tetragonal barium manganese antimonide (BaMn<sub>2</sub>Sb<sub>2</sub>) (space group I4/mmm, No. 139), +1.2% uniaxial strain along [110] by DFT (PBE) (remark: not the ground state) -> calculated bandgap 0.00 eV; vs lab value: unstrained BaMn2Sb2 (tetragonal ThCr2Si2-type, I4/mmm): band gap 0.41 eV (four-probe electrical resistivity)
hexagonal Hf<sub>2</sub>V<sub>3</sub>In<sub>4</sub> intermetallic (space group P6<sub>3</sub>/mcm, No. 193) by DFT (PBE) -> average volume per atom 19.8 Å³/atom
hexagonal SiGe (space group P6<sub>3</sub>/mmc, No. 194), on the lattice of SiSn by DFT (PBEsol) -> density of states within about 0.2 eV of the Fermi energy 0.554 states/eV per atom, G<sub>H</sub> 15.55 GPa, modulus of elasticity (Hill average) 38.57 GPa, C<sub>11</sub> 44.14 GPa, C<sub>12</sub> 6.51 GPa, C<sub>13</sub> 19.34 GPa
orthorhombic W<sub>2</sub>Ru<sub>3</sub> intermetallic (space group Fmmm, No. 69), on the lattice of W2Mo3 by DFT (PBE) -> density of states within about 0.2 eV of the Fermi energy 1.627 states/eV per atom
GeSb2Te4 (space group R3m), +3% biaxial strain in the (0001) plane by rev-vdW-DF2 -> strain energy 11.07 meV atom⁻¹, half-trace of the in-plane stress tensor (compression negative) 1.892 GPa
rocksalt yttrium bismuthide by SCAN -> density of states within about 0.2 eV of the Fermi energy 0.137 states/eV per atom
hexagonal Ti<sub>3</sub>P<sub>2</sub>Te<sub>3</sub> (space group P-62m, No. 189) by PET-OMAD-S (machine-learned potential) -> formation energy per atom -0.40 eV/atom
ZrSSe, sheet, -1.5% biaxial strain in its plane by DFT (PBEsol) -> ionization potential 5.62 eV